First-principles data

Q: What does r2SCAN meta-GGA give for RuPSe (P21/c) (+2.25% biaxial strain in the (001) plane)?
A: The atomic volume is 17.0 A^3/atom.

Q: What does GGA-PBEsol give for Zn2CaBaGe2 (P-3m1)?
A: The lowest optical-branch frequency at the BZ center (negative for an imaginary mode) is 56.32 cm^-1.

Task: estimate the HSE06 hybrid DFT result for NaNiO2 (sodium nickelate) (P21/c).
Answer: atomic volume 9.8 A^3/atom
In experiments on NaNiO2 (C2/m), the volume is 9.98 Å³/atom (diffraction).

Task: estimate the PET-OMat-S (machine-learned potential) result for TaNb (Cmme).
Answer: atomic volume 18.3 A^3/atom

Task: estimate the GGA-PBEsol result for CaRh3SnGe (P-6m2).
Answer: atomic volume 18.1 A^3/atom

Task: estimate the HSE06 hybrid DFT result for AgAuSc (I4mm).
Answer: bulk modulus B 109 GPa

Q: What does r2SCAN+rVV10 give for TiW2Si2C5 (R3m) (uniaxial strain ∥ [0001]: +3%)?
A: The atomic volume is 12.0 A^3/atom.

Task: estimate the r2SCAN+D3(BJ) result for PbCa2Br6 (C2/m) (+1.2% biaxial strain parallel to (001)) (remark: without LO-TO splitting).
Answer: highest phonon wavenumber at q = 0 (without LO–TO splitting) 228 cm^-1

Task: estimate the HSE06 hybrid DFT result for Mo (molybdenum).
Answer: DOS near EF (about ±0.2 eV) 0.444 states/eV per atom and average vF 9.640 10⁵ m/s

Q: What does r2SCAN+rVV10 give for In2PdAgAu2 (P-4m2)?
A: The atomic volume is 20.9 A^3/atom.

Task: estimate the GGA-PBEsol result for TiHfSi (P4/nmm).
Answer: formation energy from the elements -0.79 eV/atom

Q: What does r2SCAN meta-GGA give for InSc3Zn2O8 (R-3m) (cell parameters taken from Zn2Al3InO8)?
A: The mean nearest-neighbour distance is 1.922 Å and the average distance from the Sc site to its 6 nearest neighbors is 2.018 Å.